Calculated properties

B1 LaSb, +1% (001) biaxial strain | vdW-DF2 | calculated band gap 0.00 eV; vs measured: unstrained LaSb (NaCl type, Fm-3m): band gap 0 eV (a metal, no gap)
SnGeO3 in C2/c | LDA | calculated band gap 1.35 eV
CdZn3SSe3 in R3m | HSE06@PBE | calculated band gap 2.17 eV
SnHfSr2O6 in Fm-3m | HSEsol | calculated band gap 5.67 eV
CuBa in P6_3/mmc, +3.6% (11-20) biaxial strain | r2SCAN+D3(BJ) | calculated band gap 0.00 eV
spinel Y2CdS4 in Fd-3m, +1.5% biaxial strain in the (001) plane | PBE0 | calculated band gap 2.82 eV
CeTe3, free-standing 2D crystal, under an in-plane biaxial strain of +2% | WC | calculated band gap 0.00 eV
MoW2O9 in Cmmm | revPBE | calculated band gap 0.29 eV
NaRbO in P4/nmm, under 3 GPa pressure | HSE06@PBE | calculated band gap 2.72 eV
Ti2BiKO6 in P4/mmm, in the KBiZr2O6 lattice | HSE03 | calculated band gap 2.59 eV; vs measured: unstrained K0.5Bi0.5TiO3 (alloy, P4mm): optical gap 3.01 eV (ceramic, direct-gap Tauc plot, UV-visible Tauc plot)
Ga5AlP5As in Cm, +1% biaxial strain in the (001) plane | r2SCAN | calculated band gap 0.78 eV
BeO in P4_2/mnm, -2% (001) biaxial strain | GW (G0W0@PBE) | calculated band gap 10.18 eV; vs measured: unstrained BeO (wurtzite, P63mc): band gap 10.5 eV (approximate value)
Al2GaP3 in Cmc2_1, Cmc21-type order, 44% pairs of dissimilar atoms | HSE06@PBE | calculated band gap 2.47 eV
NiRhAs in P4/nmm | LAK | calculated band gap 0.00 eV
wurtzite GaSb, under uniaxial strain of -1.2% in the [11-20] direction | PBEsol | calculated band gap 0.00 eV; vs measured: GaSb (P63mc): band gap 0.84 eV (nanostructure, monochromated valence EELS onset)
Rb2SrPbBr6 in P21/c | r2SCANh | calculated band gap 3.57 eV